First-principles data

| Formula | Symmetry | Case | Theory | Remark | Result | measured |
|---|---|---|---|---|---|---|
| SnPdZr | P6₃mc | - | MS1 | - | cell volume per atom 20 Å^3/atom | SnPdZr (F-43m): volume 21.05 Å³/atom (diffraction) |
| CdGeBi₂ | I-42d | - | r2SCAN | - | frequency of the lowest Γ-point optical mode (negative values denote imaginary frequencies) 14.69 cm-1 | - |
| Pt₂Ti₂Sr | I4/mmm | - | HSE06 | - | density of states within about 0.2 eV of the Fermi energy 0.505 states/eV per atom | - |
| Pb₇SnSi₄ | P1 | - | WC | - | calculated E_gap 0.0 eV | - |
| MnC₂N₂S₂ | P-1 | - | LDA+U | - | largest atomic spin magnetic moment 4.482 μ_B | MnC2N2S2 (C2/m): ordered moment 4.02 μB (for Mn, at 1.5 K, by neutron diffraction, on a powder) |
| Ru₄V₃Hf | P4/mmm | - | MACE-MPA-0 (machine-learned potential) | - | incompressibility 202 GPa | - |
| ZrSn2CuN | P4/mmm | - | PET-OMAD-S (machine-learned potential) | - | cell volume per atom 19 Å^3/atom | - |
| PdNiTi₂ | P4mm | - | HSE06 | - | ΔE_f -0.4 eV per atom | - |
| K3LiO2 | Pn-3m | - | rMGGAC | - | reciprocal of the direction-averaged inverse hole effective mass 4.354 m_e | - |
| Mg2Pb3S5 | R-3m | +2% uniaxial strain along [1-100] | MACE-MPA-0 (machine-learned potential) | without LO-TO splitting | highest-frequency Γ mode without LO–TO splitting 324 cm-1 | - |
| In2Al5As7 | I-4m2 | - | PET-OMat-S+D3(BJ) (machine-learned potential) | - | cell volume per atom 24 Å^3/atom | - |
| Ag3TeSe3Br | R3m | - | PBEsol | - | reciprocal of the direction-averaged inverse hole effective mass 0.758 m_e; elastic stiffness c11 57.40 GPa; elastic stiffness c12 32.67 GPa; elastic stiffness c13 30.15 GPa; elastic stiffness c33 46.24 GPa; elastic stiffness c44 1.64 GPa | - |
| Hf2TaNbSiGe | C2/c | - | PET-OMat-S (machine-learned potential) | - | shear modulus (VRH average) 72.17 GPa; VRH Young's modulus 187.7 GPa; highest phonon frequency at q = 0 for the cell used in the calculation 345.2 cm-1; mixing enthalpy with respect to Immm Hf₂TaNbGe₂ and Immm Hf₂TaNbSi₂ 2.098 meV atom⁻¹; polycrystalline Poisson's ratio ν (Hill average) 0.300; longitudinal wave velocity of the polycrystalline aggregate 4.771 km/s | - |
| Zr3NiCu2Al3 | P-62m | - | HSE06 | - | ΔE_f -0.6 eV per atom | - |
| AlB₃P₃As | Pm | - | LDA | - | cell volume per atom 14 Å^3/atom | - |
| NaRbTeI₆ | P312 | - | HSE06 | - | calculated E_g^dir 2.732 eV | - |
| SnHgCuAgS₄ | I-4 | - | r2SCAN | doubtful | κ_ph ∥ c at 300 K 0.885 W/(m K) | - |
| Fe₂BaSe₄ | I4/m | - | r2SCAN | not the ground state | density of states within about 0.2 eV of the Fermi energy 0.428 states/eV per atom; DOS spin polarization near E_F 91.88 %; largest atomic spin magnetic moment 2.820 μ_B | ordered moment 2.09 μB (for Fe, 2 K, neutron powder diffraction) |
| Sn₇C | Pmm2 | - | LDA | - | ΔE_f 0.4 eV per atom | - |
| SnHgCuNaSe₄ | I-4 | -1.2% biaxial strain in the (110) plane | PBEsol | without LO-TO splitting | highest-frequency Γ mode without LO–TO splitting 233 cm-1 | - |
| GaCaSi | Imma | - | HSE06 | - | calculated E_gap 0.0 eV | GaCaSi (phase not stated): band gap 0 eV (a metal, no gap) |
| Au₂RbK₂CsP₂ | Pm | - | r2SCAN | - | calculated E_gap 1.2 eV | - |
| RhTiAs | F-43m | - | PBEsol | - | incompressibility 173 GPa | - |
| AuCuBa₂O₄ | P4/mmm | - | r2SCAN | - | lattice parameter along the a axis 3.826 Å; cell length c 9.214 Å; ρ 7.376 g cm⁻³; average nearest-neighbor distance ⟨d_NN⟩ 2.147 Å | - |